First-principles data

At the r2SCAN+rVV10 level, WMo3S6Te2 (P3m1, #156) (biaxial ε_∥ = +1.2%, (0001) plane) shows a lattice parameter a of 3.298 Å, a c lattice constant of 25.71 Å, a density of 6.303 g/cm³, an average nearest-neighbor distance ⟨d_NN⟩ of 2.473 Å, a shortest center-to-vertex distance in the S coordination polyhedron of 2.416 Å and a distance from S to its farthest first-shell neighbor of 2.435 Å. According to DFT-r2SCAN, InGa4N2As3 (R3m) (at 6 GPa) has a lattice parameter a of 3.655 Å, a c lattice constant of 46.12 Å, a density of 6.036 g/cm³, an average nearest-neighbor distance ⟨d_NN⟩ of 2.183 Å, a shortest center-to-vertex distance in the As coordination polyhedron of 2.312 Å and a distance from As to its farthest first-shell neighbor of 2.504 Å. In the lab, ReNCl4 (I4) at ambient pressure shows a = 8.267, c = 4.051 Å (crystal structure determination). At the r2SCAN+rVV10 level, ReNCl4 (I4, #79) (pressure: 4 GPa) shows a lattice parameter a of 7.732 Å, a c lattice constant of 3.925 Å, a density of 4.841 g/cm³, an average nearest-neighbor distance ⟨d_NN⟩ of 2.075 Å, a shortest center-to-vertex distance in the Re coordination polyhedron of 1.670 Å and a distance from Re to its farthest first-shell neighbor of 1.670 Å. According to DFT-HSE06, Ba3OS2 (P-3m1) (+2.4% uniaxial strain along [1-100]) has a lattice parameter a of 4.367 Å, a c lattice constant of 10.62 Å, a density of 4.745 g/cm³, an average nearest-neighbor distance ⟨d_NN⟩ of 2.992 Å, a shortest center-to-vertex distance in the S coordination polyhedron of 3.143 Å and a distance from S to its farthest first-shell neighbor of 3.165 Å.